DFT-HSE06 gives Mn<sub>2</sub>(PO<sub>4</sub>)Cl (No. 33) a theoretical band gap of 5.15 eV.
DFT-HSE06 predicts that α-lithium uranyl phosphate has a theoretical band gap of 4.33 eV.
DFT-r2SCAN predicts that LiSr<sub>6</sub>Tl (No. 139) has a theoretical band gap of 0.00 eV.
DFT-HSE06 gives SnBi<sub>2</sub>Se (No. 11) a theoretical band gap of 0.00 eV.
DFT-HSE06 predicts that AgZnPO4 (P21) has a theoretical band gap of 3.89 eV.
DFT-r2SCAN gives CaIrZn<sub>3</sub> (No. 129) a theoretical band gap of 0.00 eV.
DFT-r2SCAN gives MgTi<sub>3</sub>C (No. 221) a theoretical band gap of 0.00 eV.
DFT-HSE06 predicts that FrFeTe<sub>2</sub> (No. 71) has a theoretical band gap of 1.35 eV.
GW (G0W0 from r2SCAN) predicts that calcium hexafluoroplumbate(IV) (No. 225) has a theoretical band gap of 8.39 eV.
DFT-HSE06 gives NaEu(SO<sub>4</sub>)<sub>2</sub> (No. 11) a theoretical band gap of 2.57 eV.
In experiments on TiSnO3 (R-3), the band gap is 1.82 eV (powder, diffuse reflectance). DFT-HSE06 predicts that TiSnO<sub>3</sub> (No. 87) has a theoretical band gap of 2.16 eV.
DFT-r2SCAN predicts that LaPtCuGa2 (P4/nmm) has a theoretical band gap of 0.00 eV.
DFT-HSE06 gives Rb<sub>2</sub>NiMnCl<sub>6</sub> (No. 166) a theoretical band gap of 3.43 eV.
DFT-HSE06 gives NaLiCeF<sub>6</sub> (No. 163) a theoretical band gap of 5.33 eV.
DFT-HSE06 gives Sr<sub>4</sub>MnFe<sub>3</sub>O<sub>12</sub> (No. 229) a theoretical band gap of 0.00 eV.
DFT-HSE06 predicts that FrAuBr3 (I4/mmm) has a theoretical band gap of 0.84 eV.